Calculated properties

Ga3O3N [R-3m] / HSE06 hybrid DFT / atomic volume 10.2 Å3/atom
ScNi4P2 [P42/mnm] / DFT-LDA / atomic volume 11.5 Å3/atom
WC-type zirconium monosulfide / r2SCAN meta-GGA / atomic volume 17.9 Å3/atom [expt.: ZrS (P4/nmm): volume 19.88 Å³/atom (diffraction)]
YTaGe [No. 129] / DFT-LDA / atomic volume 20.0 Å3/atom
Y$_{2}$MgGa$_{2}$ [No. 127] / r2SCAN meta-GGA / atomic volume 23.3 Å3/atom
Cs3ScF6 [P4/mnc] / r2SCAN meta-GGA / atomic volume 22.0 Å3/atom
Cu$_{8}$Ga$_{7}$AsO$_{16}$ [No. 12] / r²SCANh / atomic volume 11.1 Å3/atom
UPt$_{3}$ [No. 194] / r2SCAN meta-GGA / atomic volume 17.8 Å3/atom [expt.: volume 17.62 Å³/atom (diffraction)]
Zr$_{3}$In$_{2}$Al [No. 123] / r2SCAN meta-GGA / atomic volume 21.1 Å3/atom
CaTi$_{2}$O$_{5}$ [No. 55] / r2SCAN meta-GGA / atomic volume 11.8 Å3/atom
Ca$_{12}$OsV$_{7}$O$_{32}$ [No. 1] / r2SCAN meta-GGA / atomic volume 12.7 Å3/atom
NaPt$_{4}$Ge$_{4}$ [No. 97] / r2SCAN meta-GGA / atomic volume 19.4 Å3/atom